Simulation summary

crystal & space group & case & theory & remark & result & experimental value \\
\hline
Rb$_{5}$AuSe$_{3}$ & P-62m & - & PET-MAD-S 1.6 (machine-learned potential) & without LO-TO splitting & highest optical phonon frequency at Γ 155 cm-1 & - \\
rutile HfO$_{2}$ & - & - & r²SCAN & without LO-TO splitting & highest optical phonon frequency at Γ 813 cm-1 & HfO2 (monoclinic, P21/c): highest zone-centre phonon 774 cm⁻¹ (highest Raman-active mode, Raman spectroscopy) \\
RbCdF3 & Pm-3m & on the lattice of RbZnF3 & GGA-PBEsol & without LO-TO splitting & highest optical phonon frequency at Γ 662 cm-1 & - \\
zinc-blende ZnS & - & - & r²SCAN & - & ρ 4.141 g/cm³; average nearest-neighbor distance ⟨d$_{NN}$⟩ 2.333 Å; lattice parameter along the a axis 5.387 Å; d$_{min}$(Zn–any atom) 2.333 Å & density 4.087 g/cm³ (cubic, 298 K), a = 5.405 Å (zincblende) \\
MnFe$_{2}$ & C2/m & +1.2% uniaxial strain along [001] & MACE-MPA-0 (machine-learned potential) & - & strain energy 1.192 meV per atom; uniaxial tensile stress (negative in compression) 2.858 GPa & - \\
RbFe$_{2}$TaO$_{6}$ & Imm2 & - & PBE+U & - & largest on-site spin moment 4.210 μB & - \\
ordered LiTa$_{0.5}$Nb$_{0.5}$O$_{3}$ & R3 & - & vdW-DF-C09 & - & formation energy per atom -2.89 eV atom⁻¹ & - \\
Na$_{2}$SrSiS$_{4}$ & P-42$_{1}$m & - & r²SCAN & - & ΔE vs. I-42m order 83.80 meV per atom & - \\
KBiO$_{2}$ & R-3m & - & MACE-MPA-0 (machine-learned potential) & - & shear modulus (VRH average) 34.23 GPa; Young's modulus (Voigt–Reuss–Hill average) 87.73 GPa; elastic modulus C$_{11}$ 128.0 GPa; elastic modulus C$_{12}$ 45.39 GPa; elastic modulus C$_{13}$ 37.99 GPa; elastic modulus C$_{33}$ 106.8 GPa & - \\
ordered Ba$_{0.5}$Sr$_{0.5}$Hf$_{0.5}$Ti$_{0.5}$O$_{3}$ & P4/mmm & - & HSE & - & computed bandgap 3.95 eV & - \\
PbSi$_{2}$N$_{4}$ & I-42d & - & HSE06@PBE & - & computed E$_{g}$ (direct) 2.109 eV & - \\
Bi$_{2}$Te$_{2}$Se & - & 2D sheet, -1% biaxial strain in its plane & PET-OMat-S+D3(BJ) (machine-learned potential) & without LO-TO splitting & highest optical phonon frequency at Γ 172 cm-1 & - \\
BiAlO$_{3}$ & R3m & +3% biaxial strain in the (0001) plane, other dimensions held & GGA-PBEsol & - & computed E$_{g}$ (direct) 3.036 eV & - \\
MoGeSi & I4mm & +2.4% biaxial strain in the (110) plane & LDA & - & average DOS within approximately ±0.2 eV of the Fermi level 0.180 states/eV per atom; mean magnitude of the group velocity on the Fermi surface 4.090 10⁵ m/s & - \\
CoNiAl2 & P4/mmm & - & GGA-PBEsol & - & total magnetic moment per atom 0.13 μ_B/atom & - \\
ordered Ge$_{0.25}$Si$_{0.75}$ & R-3m & - & LDA & - & Debye characteristic temperature from elastic data 524.1 K & - \\
L10 PtFe & P4/mmm & - & GGA-PBEsol & - & average DOS within approximately ±0.2 eV of the Fermi level 0.639 states/eV per atom; mean magnitude of the group velocity on the Fermi surface 5.220 10⁵ m/s; spin polarization around the Fermi energy -35.91 %; largest on-site spin moment 2.832 μB & ordered moment 2.8 μB (for Fe, by neutron diffraction, on a bulk sample) \\
LiMgF3 & Pm-3m & - & PBE+D3(BJ) & - & bulk modulus K 77 GPa & - \\
Sc$_{2}$V$_{2}$NiCu & P4/mmm & - & WC & - & average DOS within approximately ±0.2 eV of the Fermi level 0.915 states/eV per atom & - \\
ordered In$_{0.5}$Ga$_{0.5}$P$_{0.5}$As$_{0.5}$ & Pmm2 & +1.5% biaxial strain in the (001) plane & GGA-PBE & - & lattice parameter along the a axis 4.173 Å; b-axis length 4.200 Å; lattice parameter c 5.798 Å; ρ 4.746 g/cm³; average nearest-neighbor distance ⟨d$_{NN}$⟩ 2.501 Å; d$_{min}$(In–first shell) 2.584 Å & - \\
InGaS$_{3}$ & C2/m & - & GGA-PBEsol & - & formation energy per atom -0.52 eV atom⁻¹ & - \\
antifluorite Li2Se & Fm-3m & - & HSE06@PBE & - & computed bandgap 3.81 eV & - \\
2H-WSe$_{2}$ & - & +0.8% biaxial strain in the (0001) plane & HSE06@PBE & - & computed bandgap 1.25 eV & unstrained WSe2 (P63/mmc): band gap 1.22 eV (indirect) \\
Y2Ni2BiSb & R3m & -3% biaxial strain in the (0001) plane & GGA-PBEsol & - & lattice parameter along the a axis 4.341 Å; lattice parameter c 22.51 Å; ρ 8.490 g/cm³; average nearest-neighbor distance ⟨d$_{NN}$⟩ 2.676 Å; d$_{min}$(Y–first shell) 2.678 Å; longest center-to-vertex distance in the Y coordination polyhedron 3.131 Å & - \\